{"formula": "Sc3InN4", "sg": "C2/m", "case": "+2% biaxial strain in the (001) plane, other dimensions held", "xc": "SCAN", "calculated band gap [eV]": 1.34}
{"formula": "Pb6SnS7", "sg": "R-3m", "case": "at 3 GPa", "xc": "WC", "remark": "doubtful: the gap is so narrow that the bands may be crossed or inverted", "calculated band gap [eV]": 0.02}
{"formula": "TiSi3O8", "sg": "No. 5", "case": "in the Si3GeO8 lattice", "xc": "HSE06", "calculated band gap [eV]": 6.14}
{"formula": "Na2GeO3", "sg": "No. 36", "xc": "HSE06@PBE", "calculated band gap [eV]": 4.92}
{"formula": "CdZnTe2", "sg": "No. 156", "xc": "GLLB-SC", "calculated band gap [eV]": 1.24}
{"formula": "Zr3TiPt4Si4", "sg": "Pm", "case": "+1% biaxial strain in the (001) plane", "xc": "r2SCAN", "calculated band gap [eV]": 0.00}
{"formula": "Al2Se3", "sg": "No. 164", "expt.": "Al2Se3 (defect wurtzite, P63mc): band gap = 3.1 eV (300 K)", "xc": "HSE06@PBE", "calculated band gap [eV]": 1.03}
{"formula": "HfZrSr2O6", "sg": "No. 38", "case": "relaxed from the Cm phase", "xc": "vdW-DF-C09", "calculated band gap [eV]": 3.54}
{"formula": "TiO2", "sg": "No. 227", "case": "at p = 4.5 GPa", "expt.": "TiO2 (phase not stated) at ambient pressure: band gap = 3.0 eV (bulk)", "xc": "HSE06", "calculated band gap [eV]": 4.85}
{"formula": "Mg2SrCO", "sg": "No. 156", "xc": "HSE06", "calculated band gap [eV]": 0.23}
{"formula": "Sn3TiS3Se5", "sg": "No. 156", "case": "(0001)-plane biaxial strain: +1%", "xc": "HSE06", "calculated band gap [eV]": 0.88}
{"formula": "cubic BAs", "expt.": "band gap = 1.8 eV (approximate value)", "xc": "LAK", "calculated band gap [eV]": 1.74}
{"formula": "Al2LuYO6", "sg": "No. 164", "case": "(0001)-plane biaxial strain: -3.6%", "xc": "r2SCAN", "calculated band gap [eV]": 4.77}
{"formula": "TiGeO4", "sg": "No. 216", "xc": "B3PW91", "calculated band gap [eV]": 6.27}
{"formula": "Be3CaO4", "sg": "No. 190", "xc": "PBE", "calculated band gap [eV]": 3.89}
{"formula": "MgSnAs2", "sg": "R3m", "case": "+3% uniaxial strain along [0001], other dimensions held", "xc": "LDA", "calculated band gap [eV]": 0.00}
{"formula": "CdZn3O4", "sg": "Amm2", "case": "+1% biaxial strain in the (001) plane", "expt.": "CdZn3O4 (alloy, P63mc): band gap = 2.46 eV (film, near-band-edge luminescence)", "xc": "HSE06@PBE", "calculated band gap [eV]": 1.75}
{"formula": "In2ScYN4", "sg": "No. 166", "xc": "PBEsol0", "calculated band gap [eV]": 3.61}
{"formula": "Hg4Cd4S7Se", "sg": "No. 6", "case": "(001) plane strained biaxially by +1%, remaining dimensions unchanged", "xc": "RPBE", "calculated band gap [eV]": 0.39}
{"formula": "Sn3N4", "sg": "I-43d", "expt.": "Sn3N4 (γ, spinel, Fd-3m): band gap = 1.55 eV", "xc": "r2SCAN", "calculated band gap [eV]": 0.47}
{"formula": "PbSiGe2", "sg": "Pmm2", "case": "+4.5% shear strain between [100] and [001]", "xc": "PBE", "calculated band gap [eV]": 0.00}
{"formula": "MgCl2", "sg": "P42/mnm", "expt.": "MgCl2 (R-3m): band gap = 9.2 eV", "xc": "HSE06@PBE", "calculated band gap [eV]": 5.95}
{"formula": "elpasolite ScNaCs2Cl6", "xc": "HSE06", "calculated band gap [eV]": 5.64}
{"formula": "BiTeCl", "sg": "P63mc", "expt.": "band gap = 0.7 eV (polar hexagonal layered, optical spectroscopy)", "xc": "GW (G0W0 from PBE)", "calculated band gap [eV]": 1.75}